Calculated properties

Q: What does HISS give for BaMgCdGe2 (space group F222)?
A: The DOS within ~0.4 eV of EF is 0.205 states/eV per atom and the mixing enthalpy with respect to I4/mmm BaMg₂Ge₂ and I4/mmm BaCd₂Ge₂ is -13.17 meV/atom.

Task: estimate the HSE06 result for monoclinic ZrTe₂ (space group #11).
Answer: computed Eg (direct) 0.955 eV

Task: estimate the HSE06 result for Na4SSe (space group R-3m).
Answer: computed VBM–CBM gap 3.14 eV

Task: estimate the HSE06 result for tetragonal KAg₂PTe₄ (space group #121).
Answer: ΔEf -0.29 eV per atom

Q: What does PBEsol give for tetragonal BaZrN₂ (space group #122) (remark: without LO-TO splitting)?
A: The highest Γ-point phonon frequency is 776 1/cm.

Q: What does PET-OMat-S (machine-learned potential) give for trigonal Cu₂ZrP₂ (space group #164)?
A: The average volume per atom is 15.6 A^3/atom.

Q: What does HSE06 give for CaTlSeBr (space group R3m)?
A: The computed Eg (direct) is 3.228 eV.

Task: estimate the CHGNet 0.3.0 (machine-learned potential) result for anti-NiAs-type NbN (ε_[1-100] = +0.75%, uniaxial).
Answer: elastic strain energy 0.183 meV/atom and uniaxial stress (+ tensile, − compressive) 0.690 GPa

Task: estimate the r²SCAN result for LaPdZnGa2 (space group F222).
Answer: cell parameter a 6.172 angstrom, unit cell dimension b 6.213 angstrom, c 10.23 angstrom, volumetric mass density 7.624 g/cm^3, mean NN distance 2.692 angstrom and mean Zn–neighbor distance (4 nearest neighbors) 2.545 angstrom

Task: estimate the optB86b-vdW result for HfAuCuZn (space group F-43m).
Answer: lowest zone-center optical phonon frequency (negative if imaginary) 111.0 1/cm

Task: estimate the SevenNet-0 (machine-learned potential) result for trigonal BaPbBO₃Br (space group #143).
Answer: θD from the mean sound velocity 160.1 K

Q: What does PET-OMAD-S+D3(BJ) (machine-learned potential) give for triclinic ordered Ag₂Te₀.₂₅Se₀.₇₅ (space group #1) (remark: doubtful: it relaxed to a cell whose proportions differ from the given one's by over 8%)?
A: The average volume per atom is 18.6 A^3/atom.

Measurements on TiS2 (C2/m) find a volume of 39.12 Å³/atom (diffraction).
Task: estimate the GFN1-xTB (tight binding) result for cubic TiS2 (space group Fd-3m).
Answer: average volume per atom 18.8 A^3/atom

Q: What does r²SCAN give for tetragonal CuCd₂InS₄ (space group #121)?
A: The lowest zone-center optical phonon frequency (negative if imaginary) is 61.50 1/cm.

Q: What does TM give for ReWCr10 (space group C2/m) (remark: doubtful: it includes the strain energy of another functional's geometry)?
A: The ΔEf is 0.16 eV per atom.

Q: What does PBEsol give for RbFeSe2 (space group C2/c) (+1.6% biaxial strain in the (010) plane)?
A: The magnetic moment is 0.00 μB per atom.

Task: estimate the PET-OMAD-S (machine-learned potential) result for tetragonal Ta₈Al (space group #139) (+0.5% biaxial strain parallel to (001)).
Answer: elastic strain energy 0.431 meV/atom and mean in-plane stress (negative in compression) 0.777 GPa

Q: What does MS-PBEl give for orthorhombic ZnGe₃O₄ (space group #25)?
A: The electron effective mass is 0.67 m_0.

Q: What does PBEsol give for trigonal TaTiVN₃ (space group #143)?
A: The electron-phonon resistivity at 300 K is 27.6 μΩ cm.

Task: estimate the MACE-MPA-0+D3(BJ) (machine-learned potential) result for rhombohedral MgAsSe₃ (space group #148).
Answer: G_Hill 14.56 GPa, Young's modulus (Voigt–Reuss–Hill average) 37.03 GPa, C11 71.55 GPa, C12 21.84 GPa, C13 10.91 GPa and C33 33.44 GPa

Q: What does BEEF-vdW give for triclinic Hf₂S₄Br₃Cl (space group #1)?
A: The average volume per atom is 27.7 A^3/atom.

Q: What does HSE06 give for cubic YSeCl (space group #216)?
A: The ΔEf is -2.16 eV per atom.

Q: What does PET-OMat-S (machine-learned potential) give for BeAl2Se4 (space group I-4)?
A: The C44 is 37.53 GPa, the highest zone-center phonon frequency of the computed cell is 487.2 1/cm, the Poisson's ratio (Hill) is 0.238, the longitudinal sound speed in the polycrystalline material is 4.571 km/s, the vt (polycrystal) is 2.681 km/s and the θD from the mean sound velocity is 312.0 K.

Task: estimate the AM05 result for rhombohedral PbCd₅Se₆ (space group #146).
Answer: average volume per atom 30.1 A^3/atom